triclinic C12H10I2CdN2O4 in P-1 | HSE06+D3 | volumetric mass density: 2.537 g/cm³ | mean nearest-neighbour (NN) spacing: 1.290 angstrom | a: 4.087 angstrom | unit-cell edge length b: 7.535 angstrom | lattice constant c: 13.34 angstrom | average of the 6 shortest interatomic distances from the I site: 3.120 angstrom
rhombohedral YRbS2 in R-3m | PET-OMAD-S (machine-learned potential) | volume per atom: 26.4 Å³ per atom [measured: volume 26.95 Å³/atom (302 K, diffraction)]
bcc Fe in Im-3m | EAM (force field) | polycrystalline shear modulus in the Voigt-Reuss-Hill approximation: 80.37 GPa | Hill-averaged Young's modulus: 207.7 GPa | stiffness matrix element C11: 227.7 GPa | stiffness matrix element C12: 135.7 GPa | stiffness matrix element C44: 116.8 GPa | polycrystalline Poisson's ratio ν (Hill average): 0.292 [measured: shear modulus 80.26 GPa (298 K), Young's modulus 206 GPa (293 K), C11 226 GPa (α, 298 K), C12 141 GPa (α, single crystal), C44 116 GPa (bcc, 250 K), Poisson's ratio 0.28 (α, bcc)]
orthorhombic SnGaLaCa in Amm2 | DFT (r2SCAN) | volumetric mass density: 5.182 g/cm³ | mean nearest-neighbour (NN) spacing: 3.014 angstrom | a: 4.357 angstrom | unit-cell edge length b: 4.734 angstrom | lattice constant c: 11.42 angstrom | average of the 2 shortest interatomic distances from the Sn site: 2.798 angstrom